alpha-Ge (001) (17.3 Å film, hydrogen-capped) was studied in PBE, where its ionization potential equals 4.5 eV.

Within PBE+D4, ordered Ga0.5Al0.5N (11-20) (P3m1, no. 156) (9.4 Å film) is found to have an ionization potential of 5.8 eV.

Within PBEsol, rutile-type SiO2 (001) (8.1 Å film) is found to have an ionization potential of 6.8 eV. In experiments on SiO2 (amorphous), the ionisation energy is 9.4 eV.

Within vdW-DF-cx, a sheet of BN (P-6m2) (4 layers) (remark: doubtful) is found to have an ionization potential of 6.0 eV.

Within r²SCAN, the (010) surface of Ge5STe4 (Cm) (4.1 Å film) is found to have an ionization potential of 4.6 eV.

TiO2 (001) (Pnma, no. 62) (9.0 Å film) was studied in r²SCAN, where its ionization potential equals 6.9 eV. Measurements on TiO2 (P42/mnm) find an ionisation energy of 7.57 eV (single crystal, (001) face, UPS work function plus XPS valence-band edge).

Within LDA, hexagonal ZnSe (11-20) (4.0 Å film) is found to have an ionization potential of 6.0 eV. Measurements on ZnSe (F-43m) find an ionisation energy of 6.82 eV (vacuum-cleaved surface).

Within r2SCAN+D3(BJ), Sc2S2Se (100) (I-4m2, no. 119) (7.5 Å film) is found to have an ionization potential of 5.8 eV.

Within PBEsol, ordered Si0.5Ge0.5 (010) (Ama2, no. 40) (22.2 Å film, hydrogen-capped) is found to have an ionization potential of 4.5 eV.

HfO2 (100) (Pca2_1, no. 29) (10.4 Å film) was studied in PBE, where its ionization potential equals 7.2 eV.

SnGe2SeTe2 (11-20) (P3m1, no. 156) (4.1 Å film) was studied in PBE, where its ionization potential equals 4.5 eV.

Within PBE+D3(BJ), a free-standing 2D crystal of ordered In0.5Ga0.5S (P-3m1, no. 164) (1 layer) (remark: doubtful) is found to have an ionization potential of 6.3 eV.